Calculated properties

DFT-r2SCAN predicts that LiMgAs (space group F-43m, No. 216) has a lattice thermal conductivity at 300 K, averaged over x, y and z of 11.08 W/m·K and an average lattice thermal conductivity of the isotopically pure crystal at 300 K of 11.36 W/m·K.

PET-OMAD-S (machine-learned potential) gives Ga2AlN3 (space group I-4m2, No. 119) (at 7.5 GPa) a lattice thermal conductivity at 300 K, averaged over x, y and z of 128.2 W/m·K, a lattice thermal conductivity perpendicular to the c axis at 300 K of 141.8 W/m·K and an average lattice thermal conductivity of the isotopically pure crystal at 300 K of 141.3 W/m·K.

PET-MAD-S 1.6 (machine-learned potential) gives MgZnO2 (space group P4/mmm) (+3% uniaxial strain along [110]) a lattice thermal conductivity at 300 K, averaged over x, y and z of 12.88 W/m·K, a lattice thermal conductivity perpendicular to the c axis at 300 K of 13.83 W/m·K, a lattice thermal conductivity in the c direction at 300 K of 10.97 W/m·K and an average lattice thermal conductivity of the isotopically pure crystal at 300 K of 13.14 W/m·K.

When SrO (Fm-3m) is measured, the thermal conductivity is 12 W/(m K) (300 K). When SrO (cubic, Fm-3m) is measured, the thermal conductivity is 5 W/(m K) (293 K). DFT-r2SCAN gives SrO (space group P63/mmc) a lattice thermal conductivity at 300 K, averaged over x, y and z of 8.905 W/m·K, a lattice thermal conductivity perpendicular to the c axis at 300 K of 8.501 W/m·K, a lattice thermal conductivity in the c direction at 300 K of 9.713 W/m·K and an average lattice thermal conductivity of the isotopically pure crystal at 300 K of 8.933 W/m·K.

DFT-r2SCAN gives Mg2Zn3O5 (space group I-4m2) a lattice thermal conductivity at 300 K, averaged over x, y and z of 28.45 W/m·K, a lattice thermal conductivity perpendicular to the c axis at 300 K of 33.13 W/m·K and an average lattice thermal conductivity of the isotopically pure crystal at 300 K of 30.56 W/m·K.

PET-OMat-S (machine-learned potential) gives GaAlN2 (space group I-42d) a lattice thermal conductivity at 300 K, averaged over x, y and z of 81.40 W/m·K, a lattice thermal conductivity perpendicular to the c axis at 300 K of 80.17 W/m·K, a lattice thermal conductivity in the c direction at 300 K of 83.87 W/m·K and an average lattice thermal conductivity of the isotopically pure crystal at 300 K of 85.41 W/m·K.

As measured, unstrained SiC (4H, P63mc) has a thermal conductivity of 345 W/(m K) (single crystal, along c, 300 K, semi-insulating). As measured, unstrained SiC (6H, P63mc) has a thermal conductivity of 4.9 W/(cm K) (in the basal plane, 298 K). As measured, unstrained SiC (hexagonal (listed as wurtzite), P63mc) has a thermal conductivity of 4.9 W/(cm K), or 490 W/(m K). PET-MAD-S 1.6 (machine-learned potential) gives SiC (space group P42/mnm, No. 136) (-1% uniaxial strain along [100]) a lattice thermal conductivity at 300 K, averaged over x, y and z of 373.5 W/m·K, a lattice thermal conductivity perpendicular to the c axis at 300 K of 318.2 W/m·K, a lattice thermal conductivity in the c direction at 300 K of 484.1 W/m·K and an average lattice thermal conductivity of the isotopically pure crystal at 300 K of 405.4 W/m·K.

Experiment gives unstrained CaZn2P2 (P-3m1) a thermal conductivity of 3.3 W/(m K) (295 K, experimental lattice thermal conductivity). PET-MAD-S 1.6 (machine-learned potential) gives CaZn2P2 (space group P-3m1, No. 164) (+3% uniaxial strain along [11-20]) a lattice thermal conductivity at 300 K, averaged over x, y and z of 5.531 W/m·K, a lattice thermal conductivity perpendicular to the c axis at 300 K of 6.099 W/m·K, a lattice thermal conductivity in the c direction at 300 K of 4.395 W/m·K and an average lattice thermal conductivity of the isotopically pure crystal at 300 K of 5.717 W/m·K.

PET-OMat-S (machine-learned potential) gives Ga3PO7 (space group R3m) a lattice thermal conductivity at 300 K, averaged over x, y and z of 6.161 W/m·K, a lattice thermal conductivity perpendicular to the c axis at 300 K of 6.186 W/m·K, a lattice thermal conductivity in the c direction at 300 K of 6.112 W/m·K and an average lattice thermal conductivity of the isotopically pure crystal at 300 K of 6.186 W/m·K.

Measurements on unstrained CdSe (wurtzite, P63mc) find a thermal conductivity of 0.09 W/(cm K) (300 K). PET-MAD-S 1.6 (machine-learned potential) predicts that zinc-blende CdSe (space group F-43m) (-1% biaxial strain in the (110) plane) has a lattice thermal conductivity at 300 K, averaged over x, y and z of 9.174 W/m·K and an average lattice thermal conductivity of the isotopically pure crystal at 300 K of 9.522 W/m·K.

In the lab, unstrained HgTe (sphalerite, F-43m) shows a thermal conductivity of 2 W/(m K) (300 K). DFT-r2SCAN predicts that HgTe (space group F-43m, No. 216) (+1.5% biaxial strain in the (110) plane) (remark: doubtful: two programs disagree under PBEsol) has a lattice thermal conductivity at 300 K, averaged over x, y and z of 1.356 W/m·K and an average lattice thermal conductivity of the isotopically pure crystal at 300 K of 1.358 W/m·K.

DFT-PBEsol gives ordered Si0.875Ge0.125 (space group P-43m, No. 215) a lattice thermal conductivity at 300 K, averaged over x, y and z of 54.83 W/m·K and an average lattice thermal conductivity of the isotopically pure crystal at 300 K of 60.21 W/m·K.

In experiments on Si (diamond, Fd-3m), the thermal conductivity is 1.45 W/(cm K) (300 K). DFT-PBEsol predicts that Si (space group P21/m) (remark: doubtful: two programs disagree under PBEsol) has a lattice thermal conductivity at 300 K, averaged over x, y and z of 43.28 W/m·K and an average lattice thermal conductivity of the isotopically pure crystal at 300 K of 44.49 W/m·K.

PET-OMat-S (machine-learned potential) gives GeSi2 (space group I41/amd, No. 141) (-1% uniaxial strain along [100]) a lattice thermal conductivity at 300 K, averaged over x, y and z of 61.92 W/m·K, a lattice thermal conductivity perpendicular to the c axis at 300 K of 71.62 W/m·K, a lattice thermal conductivity in the c direction at 300 K of 42.52 W/m·K and an average lattice thermal conductivity of the isotopically pure crystal at 300 K of 71.52 W/m·K.

PET-OMAD-S (machine-learned potential) predicts that ordered In0.5Al0.5N (space group P3m1, No. 156) (at 4 GPa) has a lattice thermal conductivity at 300 K, averaged over x, y and z of 84.81 W/m·K, a lattice thermal conductivity perpendicular to the c axis at 300 K of 96.00 W/m·K, a lattice thermal conductivity in the c direction at 300 K of 62.41 W/m·K and an average lattice thermal conductivity of the isotopically pure crystal at 300 K of 85.77 W/m·K.

In the lab, SrF2 (Fm-3m) shows a thermal conductivity of 8 W/(m K) (295 K). In the lab, SrF2 (cubic, Fm-3m) shows a thermal conductivity of 8.3 W/(m K) (single crystal, 300 K). DFT-PBEsol gives SrF2 (space group P42/mnm) a lattice thermal conductivity at 300 K, averaged over x, y and z of 3.719 W/m·K, a lattice thermal conductivity perpendicular to the c axis at 300 K of 3.314 W/m·K, a lattice thermal conductivity in the c direction at 300 K of 4.529 W/m·K and an average lattice thermal conductivity of the isotopically pure crystal at 300 K of 3.721 W/m·K.

As measured, GeTe (R3m) has a thermal conductivity of 2.04 W/(m K) (lattice part), a thermal conductivity of 3 W/(m K) (300 K, lattice part) and a thermal conductivity of 5.9 W/(m K). PET-MAD-S 1.6 (machine-learned potential) predicts that α-GeTe (space group R3m, No. 160) has a lattice thermal conductivity at 300 K, averaged over x, y and z of 4.376 W/m·K, a lattice thermal conductivity perpendicular to the c axis at 300 K of 5.207 W/m·K, a lattice thermal conductivity in the c direction at 300 K of 2.714 W/m·K and an average lattice thermal conductivity of the isotopically pure crystal at 300 K of 4.533 W/m·K.

As measured, InN (P63mc) has a thermal conductivity of 1.2 W/(cm K), or 120 W/(m K). DFT-PBEsol predicts that InN (space group F-43m) has a lattice thermal conductivity at 300 K, averaged over x, y and z of 114.9 W/m·K and an average lattice thermal conductivity of the isotopically pure crystal at 300 K of 116.3 W/m·K.

When CaMoO4 (I41/a) is measured, the thermal conductivity is 0.04 W/(cm K) (scheelite, single crystal), the thermal conductivity is 3.95 W/(m K) (in the basal plane, 295 K, quoted from Flournoy and Brixner 1965) and the thermal conductivity is 3.82 W/(m K) (along c, 295 K, quoted from Flournoy and Brixner 1965). DFT-PBEsol predicts that scheelite-type CaMoO4 has a lattice thermal conductivity at 300 K, averaged over x, y and z of 2.750 W/m·K, a lattice thermal conductivity perpendicular to the c axis at 300 K of 2.815 W/m·K, a lattice thermal conductivity in the c direction at 300 K of 2.619 W/m·K and an average lattice thermal conductivity of the isotopically pure crystal at 300 K of 2.774 W/m·K.

PET-OMAD-S (machine-learned potential) predicts that InGaAl2N4 (space group R-3m, No. 166) has a lattice thermal conductivity at 300 K, averaged over x, y and z of 9.776 W/m·K, a lattice thermal conductivity perpendicular to the c axis at 300 K of 11.12 W/m·K, a lattice thermal conductivity in the c direction at 300 K of 7.092 W/m·K and an average lattice thermal conductivity of the isotopically pure crystal at 300 K of 9.806 W/m·K.

DFT-PBEsol gives Hg2SSe (space group P63mc) (remark: doubtful: two programs disagree under PBEsol) a lattice thermal conductivity at 300 K, averaged over x, y and z of 0.824 W/m·K, a lattice thermal conductivity perpendicular to the c axis at 300 K of 0.825 W/m·K, a lattice thermal conductivity in the c direction at 300 K of 0.823 W/m·K and an average lattice thermal conductivity of the isotopically pure crystal at 300 K of 0.827 W/m·K.

DFT-PBEsol predicts that zincblende Sn0.5Si0.5 has a lattice thermal conductivity at 300 K, averaged over x, y and z of 66.91 W/m·K and an average lattice thermal conductivity of the isotopically pure crystal at 300 K of 80.71 W/m·K.

PET-MAD-S 1.6+D3(BJ) (machine-learned potential) predicts that MgAl2S4 (space group R-3m, No. 166) has a lattice thermal conductivity at 300 K, averaged over x, y and z of 18.37 W/m·K, a lattice thermal conductivity perpendicular to the c axis at 300 K of 26.34 W/m·K, a lattice thermal conductivity in the c direction at 300 K of 2.423 W/m·K and an average lattice thermal conductivity of the isotopically pure crystal at 300 K of 18.62 W/m·K.

As measured, CeO2 (Fm-3m) has a thermal conductivity of 10.8 W/(m K) (300 K). PET-OMat-S+D3(BJ) (machine-learned potential) predicts that ceria (CeO2) has a lattice thermal conductivity at 300 K, averaged over x, y and z of 14.48 W/m·K and an average lattice thermal conductivity of the isotopically pure crystal at 300 K of 14.50 W/m·K.